Calculated properties

K2Ag2SeTe [P4mm], +0.8% uniaxial strain along [001] / PBEsol / cell volume per atom 27.3 Å³ per atom
AuAlTe2 [P-3m1] / LAK / cell volume per atom 26.0 Å³ per atom
Zr3C2 [P63/mmc], at 2 GPa / PBE / density of states within about 0.2 eV of the Fermi energy 0.216 states/eV per atom
Rb2PtH4 [I4/mmm], on the lattice of K2PtH4 / r²SCAN+rVV10 / calculated minimum direct band gap 3.171 eV
ordered Zr0.5Ti0.5Te2, nanosheet, -1.2% biaxial strain in its plane / r²SCAN+D3(BJ)-ATM / strain-induced change in total energy 2.658 meV/atom / average in-plane stress σ_2D (+ tensile, − compressive) -0.841 N/m
HfZrSn2O8 [C2/m] / TPSS / calculated minimum direct band gap 2.215 eV
SnGe2Te3 [Cm] / GLLB-SC / calculated band gap E_g 0.48 eV
BaPbHf2O6 [Amm2] / LDA (remark: doubtful) / m_e* 0.89 m_0
VW2MoS8 [P3m1], at 1 GPa / SCAN / calculated band gap E_g 0.00 eV
EuRhPdAl9 [P-6m2] / PBEsol / cell volume per atom 18.4 Å³ per atom
K2ZrWS6 [P4/mmm] / PET-MAD-S 1.6 (machine-learned potential) / frequency of the lowest Γ-point optical mode (negative values denote imaginary frequencies) -150.0 1/cm
hcp scandium [P6_3/mmc] / MACE-MPA-0 (machine-learned potential) (remark: without LO-TO splitting) / top zone-centre optical mode 224 1/cm [experiment: highest zone-centre phonon = 230.5 cm⁻¹ (inelastic neutron scattering)]
paraelectric lithium metatantalate, at 16 GPa / r2SCAN / cell volume per atom 9.8 Å³ per atom [experiment: LiTaO3 (R3c) at ambient pressure: volume = 10.56 Å³/atom (diffraction)]
TaMoS2Se2 [P-6m2] / LDA / cell volume per atom 18.9 Å³ per atom
RuNiAl2 [P4/mmm] / MACE-MPA-0 (machine-learned potential) (remark: without LO-TO splitting) / top zone-centre optical mode 349 1/cm
Co2Ni3Si10 [C2/m], +2% biaxial strain in the (001) plane, other dimensions held / PET-OMat-S (machine-learned potential) / strain-induced change in total energy 9.950 meV/atom / mean in-plane stress σ_∥ (positive = tensile) 6.027 GPa
K2TaCl6 [Fm-3m] / PBEsol / cell volume per atom 26.0 Å³ per atom [experiment: volume = 27.72 Å³/atom (293 K, diffraction)]
Pd2As [Cmc2_1], -0.75% biaxial strain in the (001) plane / LDA / calculated band gap E_g 0.00 eV [experiment: unstrained Pd2As (Fe2P type (C22), P-62m): band gap = 0 eV (a metal, no gap)]
ZrWN2 [R-3m] / PBEsol / cell volume per atom 10.8 Å³ per atom
WPdGe [P4/nmm] / TPSS / calculated band gap E_g 0.00 eV
Ca2Mg2Fe6O13 [Pm] / PBE+U / maximum spin magnetic moment on a single atom 4.260 Bohr magnetons
La2Ru6InSi3 [Pmm2] / SCAN (remark: doubtful: it includes the strain energy of another functional's geometry) / enthalpy of formation -0.47 eV atom⁻¹
AgY2Ge2 [P4/mbm], +2% biaxial strain in the (100) plane / PBEsol / cell volume per atom 21.9 Å³ per atom
Li3PS2Se2 [Fmm2] / PBE (remark: without LO-TO splitting) / top zone-centre optical mode 520 1/cm